At the r2SCAN level, HfZr2TiO8 in I-42m, no. 121 shows a volume of 11 Å^3/atom. According to r²SCAN+D3(BJ), VSnS2Se2 in P3m1 (-0.8% biaxial strain in the (0001) plane) has a volume of 22 Å^3/atom. At the r2SCAN level, AuAlGa in F-43m, no. 216 shows a volume of 18 Å^3/atom. As measured, unstrained ZrFe6Ge6 (P6/mmm) has a volume of 13.59 Å³/atom (diffraction). At the r2SCAN level, ZrFe6Ge6 in P6/mmm, no. 191 (biaxial ε∥ = +2.4%, (11-20) plane) shows a volume of 14 Å^3/atom. At the PBE level, SnGe in I-4m2, no. 119 (biaxial ε∥ = +1%, (110) plane) shows a volume of 24 Å^3/atom. At the MACE-MPA-0 (machine-learned potential) level, Ga5AlN4P2 in Cm, no. 8 shows a volume of 14 Å^3/atom. At the PBEsol level, GaAl5P2Sb4 in Cm (+4.5% uniaxial strain along [010]) shows a volume of 26 Å^3/atom. Measurements on unstrained Na2CuP (Cmcm) find a volume of 20.05 Å³/atom (diffraction). According to PET-MAD-S 1.6 (machine-learned potential), Na2CuP in Cmcm (+1.2% uniaxial strain along [100]) has a volume of 20 Å^3/atom.